Calculated properties

Q: What does r2SCAN + spin-orbit coupling give for InAlTeO6 (space group P-31c, trigonal)?
A: The r2SCAN Eg w/ SOC is 2.83 eV.

Q: What does r2SCAN + spin-orbit coupling give for CsRbK2V2O7 (space group C2/m)?
A: The r2SCAN Eg w/ SOC is 3.86 eV.

Task: estimate the r2SCAN + spin-orbit coupling result for ordered SrHf0.75Zr0.25O3 (space group P-1, triclinic).
Answer: r2SCAN Eg w/ SOC 4.54 eV

Q: What does r2SCAN + spin-orbit coupling give for Cs2NaBiCl6 (space group R-3, rhombohedral)?
A: The r2SCAN Eg w/ SOC is 3.22 eV.
When Cs2NaBiCl6 (Fm-3m) is measured, the optical gap is 3.1 eV (powder, diffuse reflectance).

Q: What does r2SCAN + spin-orbit coupling give for C18H10O4 (space group P-1, triclinic)?
A: The r2SCAN Eg w/ SOC is 1.47 eV.

Q: What does r2SCAN + spin-orbit coupling give for Bi2Se4Cl7 (space group P-1, triclinic)?
A: The r2SCAN Eg w/ SOC is 1.11 eV.

Q: What does r2SCAN + spin-orbit coupling give for C5H15NO6P2 (space group P-1, triclinic)?
A: The r2SCAN Eg w/ SOC is 6.82 eV.

Q: What does r2SCAN + spin-orbit coupling give for KInGe2O6 (space group C2/c, monoclinic)?
A: The r2SCAN Eg w/ SOC is 3.26 eV.

Q: What does r2SCAN + spin-orbit coupling give for β-PbO?
A: The r2SCAN Eg w/ SOC is 2.35 eV.
In the lab, it shows a band gap of 2.7 eV (at an unstated temperature).

Q: What does r2SCAN + spin-orbit coupling give for AcCoN3 (space group C2/m)?
A: The r2SCAN Eg w/ SOC is 0.69 eV.

Task: estimate the r2SCAN + spin-orbit coupling result for CaSi (space group P212121, orthorhombic).
Answer: r2SCAN Eg w/ SOC 0.62 eV

Task: estimate the r2SCAN + spin-orbit coupling result for C12H13NO2 (space group P21).
Answer: r2SCAN Eg w/ SOC 4.44 eV

Task: estimate the r2SCAN + spin-orbit coupling result for Rb2(N3)I (space group P4/mbm).
Answer: r2SCAN Eg w/ SOC 4.62 eV

Q: What does r2SCAN + spin-orbit coupling give for C14H9Cl3N2OS (space group P-1)?
A: The r2SCAN Eg w/ SOC is 3.20 eV.

Q: What does r2SCAN + spin-orbit coupling give for InGeTe3 (space group P-31m)?
A: The r2SCAN Eg w/ SOC is 0.52 eV.

Task: estimate the r2SCAN + spin-orbit coupling result for SrCaPdO3 (space group Imm2, orthorhombic).
Answer: r2SCAN Eg w/ SOC 0.68 eV

Task: estimate the r2SCAN + spin-orbit coupling result for CaGaAlSe4 (space group P4/nbm).
Answer: r2SCAN Eg w/ SOC 2.72 eV

Task: estimate the r2SCAN + spin-orbit coupling result for CsPN2 (space group C2/c, monoclinic).
Answer: r2SCAN Eg w/ SOC 4.00 eV

Task: estimate the r2SCAN + spin-orbit coupling result for C5H11N13O7 (space group P-1, triclinic).
Answer: r2SCAN Eg w/ SOC 2.63 eV

Task: estimate the r2SCAN + spin-orbit coupling result for Li3ReO4 (space group P2/c, monoclinic).
Answer: r2SCAN Eg w/ SOC 0.25 eV

Q: What does r2SCAN + spin-orbit coupling give for K5Y2Si4O13F (space group P21/m, monoclinic)?
A: The r2SCAN Eg w/ SOC is 5.17 eV.

Task: estimate the r2SCAN + spin-orbit coupling result for C9H3N3 (space group P21, monoclinic).
Answer: r2SCAN Eg w/ SOC 3.77 eV

Q: What does r2SCAN + spin-orbit coupling give for NaSnICl2 (space group P21/m, monoclinic)?
A: The r2SCAN Eg w/ SOC is 2.94 eV.

Q: What does r2SCAN + spin-orbit coupling give for AcNpO5 (space group Immm, orthorhombic)?
A: The r2SCAN Eg w/ SOC is 0.82 eV.